{"compound": "Ti3Al", "space_group": "I4/mmm, #139", "experiment": "Ti3Al (P63/mmc): volume = 16.72 Å³/atom (300 K, diffraction)", "method": "LDA", "average volume per atom [Å^3/atom]": 15.6}
{"compound": "Ba2CrNbS5O", "space_group": "I4mm, #107", "method": "PBEsol", "remark": "not the ground state; doubtful: the cell and its end members may not have kept one structure", "E_mix (ref. Ba2CrNbO6 and Ba2CrNbS6, both Fm-3m) [meV/atom]": 33.60}